| formula | symmetry | observed | method | shear modulus [GPa] | tensile modulus [GPa] |
|---|---|---|---|---|---|
| Ge1 Hg1 In2 N4 | I4̄2m | - | DFT-r2SCAN | 61 | 160 |
| Cr1 Mg24 O30 V5 | C2/m | - | r2SCAN+U | 107 | 265 |
| Ca₂SnO₄ (calcium orthostannate) | Pbam | - | DFT-r2SCAN | 71 | 181 |
| As6 Ca1 La4 Na1 Pt6 | R3̄ | - | DFT-r2SCAN | 38 | 101 |
| Ag3 Ga1 K1 O12 Ta3 | P2₁/m | - | DFT-r2SCAN | 92 | 239 |
| C15 ZrFe2 | Fd-3m | shear modulus 75.6 GPa (longitudinal and transverse sound velocities), Young's modulus 186 GPa (polycrystal, sound velocities) | DFT-r2SCAN | 85 | 210 |
| As4 Cs2 In2 K2 Mg1 | Pccm | - | r2SCAN+rVV10 | 10 | 26 |
| Hf7 Li8 N12 | C2/m | - | DFT (LDA) | 139 | 328 |
| Dy2O3 | R-3m | Dy2O3 (Ia-3): Young's modulus 170.5 GPa (ceramic, pore-free); Dy2O3 (Mn2O3 type, Ia-3): shear modulus 64.4 GPa (polycrystal, 298 K, resonance) | DFT-r2SCAN | 42 | 116 |
| As4 Ba11 Se5 | C2 | - | DFT-r2SCAN | 18 | 46 |
| Y3ZrO6 | R-3 | - | DFT-r2SCAN | 62 | 163 |
| H1 Sc2 Te1 | P4/nmm | - | r2SCAN+rVV10 | 36 | 91 |
| Cs3Rh2Se4 | C2/c | - | DFT-r2SCAN | 8 | 20 |
| Al1 Re4 Ta2 W1 | I4/mmm | - | DFT-r2SCAN | 142 | 368 |
| Ta2O5 | C2/m | Ta2O5 (phase not stated): shear modulus 58 GPa (effective C44 of textured sputtered film, surface acoustic waves), Young's modulus 133 GPa (film, dual ion beam sputtered) | DFT-r2SCAN | 68 | 171 |
| Ga1 H3 Na1 | P2₁/c | - | DFT-r2SCAN | 12 | 29 |
| Li1 Mg14 Mo1 Ni4 O20 | P2₁/m | - | r2SCAN+U | 122 | 296 |
| Cu4 In3 S16 Sc1 Si4 | P4̄ | - | DFT-r2SCAN | 21 | 54 |
| Al2 Ge1 Sc1 | I4/mmm | - | DFT-r2SCAN | 71 | 169 |
| Br1 C4 Hf2 N1 Sc4 | P3̄m1 | - | DFT-r2SCAN | 102 | 248 |
| Ag1 Ba4 F4 Na3 Te4 | P4̄2m | - | r2SCAN+rVV10 | 20 | 52 |
| Bi₂O₃ (bismuth(III) oxide) | P2/c | Bi2O3 (β (tetragonal)): Young's modulus 90 GPa (490 nm film on fused quartz, (021) oriented, nanoindentation) | r2SCAN+D4 | 22 | 58 |
| Cu1 N3 Zr2 | P6₃/mmc | - | DFT-r2SCAN | 54 | 148 |
| harmunite (calcium ferrite) | - | - | r2SCAN+U | 96 | 245 |
| KSbS2 | P2/c | - | DFT-PBEsol | 16 | 40 |
| ordered CaMg₂As₀.₅P₁.₅ | P3̄m1 | - | r2SCAN+rVV10 | 45 | 109 |
| Ba1 Lu2 O4 | Cmcm | - | DFT-r2SCAN | 66 | 170 |
| ordered HfOs₂Sn₀.₅Si₀.₅ | P4/mmm | - | DFT-r2SCAN | 125 | 323 |
| Mn2C | Pbcn | - | DFT-r2SCAN | 93 | 233 |
| CrAsO4 | Cmcm | - | DFT-r2SCAN | 69 | 173 |
| ordered Na₁.₅Li₀.₅Mo₃Se₄ | R3̄ | - | DFT-r2SCAN | 28 | 70 |
| Lu2YC | R-3m | - | r2SCAN+D4 | 42 | 104 |